Calculations on cubic MgMo₂O₄ (Fd3̄m) with r²SCAN+U yield a phonon mean free path at 50% cumulative lattice thermal conductivity at 300 K (BTE, r2SCAN+U) of 166.7 nm and a relative weight of four-phonon processes in the scattering of heat-conducting phonons at 300 K (r2SCAN+U Boltzmann transport) of 19.0 %.
Calculations on monoclinic Al₂GaN₃ (Cm) with r2SCAN meta-GGA yield an effective mass of electrons of 0.28 m_0.
With r2SCAN meta-GGA, we obtain for ReAlSi (P4/nmm) a density ρ of 9.89 g/cm^3 and a cohesive energy of 5.79 eV atom⁻¹.
With r2SCAN meta-GGA, we obtain for SnSe2 (I-42d) a cell volume per atom of 32.5 Å3/atom. Measurements on SnSe2 (P-3m1) find a volume of 25.73 Å³/atom (diffraction).